When CsCuBr3 (space group I4/mmm) is calculated with HLE17, the computed bandgap energy is 0.2 eV. When CsCuBr3 (orthorhombic, face-sharing octahedral dimers, C2221) is measured, the band gap is 1.8 eV (powder, 300 K, diffuse reflectance UV-Vis).
When Y4CNS2 (space group P2/m) is calculated with HSE03, the computed bandgap energy is 0.0 eV.
We ran HSE06+D3 on trigonal W3S2Se4 (space group P3m1) (+1.5% uniaxial strain along [11-20], other dimensions held) and found that its computed bandgap energy is 1.1 eV.
We ran HSE06@PBE on orthorhombic Cd4SSe2Te (space group Pmm2) (at 2 GPa) and found that its computed bandgap energy is 1.2 eV.
When tetragonal V5Ga4 (space group I4/mmm) is calculated with rMS-RPBEl, the computed bandgap energy is 0.0 eV.
We ran r²SCAN on tetragonal YSb2 (space group P4/nmm) and found that its computed bandgap energy is 0.0 eV.
When trigonal Ti3Si5C8 (space group P3m1) (on the lattice of Zr3Si5C8) is calculated with HSEsol, the computed bandgap energy is 1.5 eV.
We ran r2SCANh on Ge2Bi2S5 (space group P-3m1) (+1.2% biaxial strain in the (0001) plane) and found that its computed bandgap energy is 1.0 eV.
When NiAs-type TiTe (space group P63/mmc) (at 3 GPa) is calculated with PBEsol+DMFT, the computed bandgap energy is 0.0 eV.
We ran r2SCAN+rVV10 on trigonal NbPtSTe3 (space group P3m1) and found that its computed bandgap energy is 0.0 eV.
When DyAuPb (space group F-43m) is calculated with r²SCAN, the computed bandgap energy is 0.0 eV.
We ran HSE on orthorhombic Ti2Pd2GaSb (space group Pmn21) and found that its computed bandgap energy is 0.8 eV.
We ran HSE06+D3(BJ) on CCl3F3Ge (space group C2/m) (on the lattice of CCl3F3Si) and found that its computed bandgap energy is 6.2 eV.
When hexagonal LaSH (space group P-6m2) (at 3 GPa) is calculated with GW (G₀W₀@HSE06), the computed bandgap energy is 3.4 eV.
We ran HSE on trigonal In2B4PSb5 (space group P3m1) and found that its computed bandgap energy is 0.0 eV.
When rhombohedral Be2Zn3S5 (space group R3m) (+1.2% uniaxial strain along [0001]) is calculated with HSE, the computed bandgap energy is 3.8 eV.
We ran HSE06+D3(BJ) on triclinic C10H6Cl2AuI4N2 (space group P-1) (-3% biaxial strain in the (001) plane) and found that its computed bandgap energy is 0.0 eV.
We ran HSE on tetragonal Ca2Ni2O5 (space group P4/mmm) (+2.4% biaxial strain in the (110) plane) (remark: doubtful) and found that its computed bandgap energy is 0.8 eV.
When CaCoNiGe2 (space group P42/mmc) is calculated with WC, the computed bandgap energy is 0.0 eV.
When Cd4Hg2SeSTe4 (space group C222) (-0.5% biaxial strain in the (001) plane) is calculated with CAM-B3LYP, the computed bandgap energy is 3.1 eV.
We ran HSE06+D3 on C5H4N2O3S2 (space group P-1) and found that its computed bandgap energy is 3.3 eV.
We ran DFT-LDA on monoclinic AgHg2GaSe3S (space group Cm) and found that its computed bandgap energy is 0.0 eV.
When rhombohedral InAlSb2 (space group R3m) (+2% biaxial strain in the (0001) plane) is calculated with GGA-PBEsol, the computed bandgap energy is 0.3 eV.
We ran HSE on hexagonal YCoGe (space group P63/mmc) and found that its computed bandgap energy is 0.0 eV. Measurements on YCoGe (Pnma) find a band gap of 0 eV (a metal, no gap).